MnFeCoNi9 in Amm2 / PET-OMat-S (machine-learned potential) / shear modulus (Hill average) 91.83 GPa / Young's modulus (Hill average) 234.9 GPa / Poisson's ratio (Hill average) 0.279 / longitudinal speed of sound in a polycrystal 5.856 km/s / transverse speed of sound in a polycrystal 3.241 km/s / elastic Debye temperature 482.7 K
Na2BaMgPNO8 in P3, uniaxial strain ε = +3.6% along [11-20] / DFT-PBE (remark: doubtful) / hole mass (harmonic mean over directions) 3.739 m_e
γ-Nb4N3 in I4/mmm, biaxially strained by -1.5% in the (110) plane / PET-OMat-S (machine-learned potential) / volume 12.0 Å³/atom
vanadium nitride (VN) in P63/mmc, at p = 9 GPa / DFT (r2SCAN) / calculated band gap 0.00 eV; vs measured: VN (NaCl type, Fm-3m) at ambient pressure: band gap = 0 eV (a metal, no gap)
CdMnTe2 in Cm / SevenNet-0+D3(BJ) (machine-learned potential) / volume 32.4 Å³/atom
ScInGa2O6 in Cm, +3% biaxial strain in the (001) plane / MACE-MPA-0 (machine-learned potential) / energy relative to the unstrained cell 15.06 meV/atom / mean in-plane stress, positive in tension 6.446 GPa
lead metastannate (PbSnO3) in C2/m / DFT-PBE / volume 15.1 Å³/atom; vs measured: PbSnO3 (Fd-3m): volume = 15.39 Å³/atom (diffraction)
K2MgH4 in I4/mmm, biaxially strained by +3.6% in the (001) plane / DFT-PBEsol / energy relative to the unstrained cell 6.527 meV/atom / mean in-plane stress, positive in tension 1.768 GPa
GeSi2N4 in Pm, biaxially strained by -2.4% in the (100) plane / GFN1-xTB (tight binding) / mean electron mass 1.16 m_e
HfW2N3 in P-3m1 / DFT-PBE / volume 10.7 Å³/atom
cubic cesium hexafluoroaluminate in Fm-3m, uniaxial strain ε = -1% along [110] / PET-MAD-S 1.6 (machine-learned potential) / energy relative to the unstrained cell 0.158 meV/atom / uniaxial stress, positive in tension -0.254 GPa
Co3RuSi8 in Cmmm / DFT-PBE / density of states within about 0.4 eV of the Fermi level 0.397 states/eV per atom
AlInN2 in R3m, biaxially strained by -1% in the (0001) plane / HSE06@PBE / calculated band gap 1.90 eV; vs measured: Al0.5In0.5N (alloy, wurtzite, P63mc): optical gap = 2.56 eV (film, sputtered on sapphire, degenerate n-type 10^20-10^21 cm-3, Burstein-Moss shifted)
calcium carbonate (CaCO3) in Pnma, biaxially strained by +1.6% in the (001) plane / DFT (r2SCAN) / mean electron mass 1.37 m_e
Ba3Hg3As2P in P-6 / PBE+SOC (remark: doubtful: it includes the strain energy of another functional's geometry) / energy of formation -0.79 eV/atom
molysite (ferric chloride) in R-3, uniaxial strain ε = +1% along [11-20] / rVV10 (remark: not the ground state) / largest spin moment on one atom 3.808 μB / energy relative to the unstrained cell 0.281 meV/atom / uniaxial stress, positive in tension 0.390 GPa; vs measured: unstrained FeCl3 (R-3): ordered moment = 4.3 μB (for Fe, 4.2 K, neutron diffraction)
cubic antiperovskite Sr3SnO / PBE0 / calculated band gap 0.34 eV
Sb2SeTe2, two-dimensional structure / DFT-PBEsol / energy of formation -0.12 eV/atom
HfTi3Si4 in Pmm2 / DFT (r2SCAN) (remark: doubtful: it includes the strain energy of another functional's geometry) / energy of formation -0.49 eV/atom
Mg5SeTe4 in I-4 / DFT-PBE / hole mass (harmonic mean over directions) 0.457 m_e
cubic BaZrO3 in Pm-3m, +2.4% biaxial strain in the (110) plane / PET-MAD-S 1.6+D3(BJ) (machine-learned potential) / energy relative to the unstrained cell 15.86 meV/atom / mean in-plane stress, positive in tension 6.870 GPa
GePb2O6 in C2 / mBJ / mean electron mass 0.32 m_e
SnPtSe4, sheet, +2% biaxial strain in its plane / optB88-vdW / lowest optical phonon at the zone centre (negative if imaginary) 76.71 cm⁻¹
Sc3GaN4 in R-3m / DFT-PBEsol / static permittivity 48.4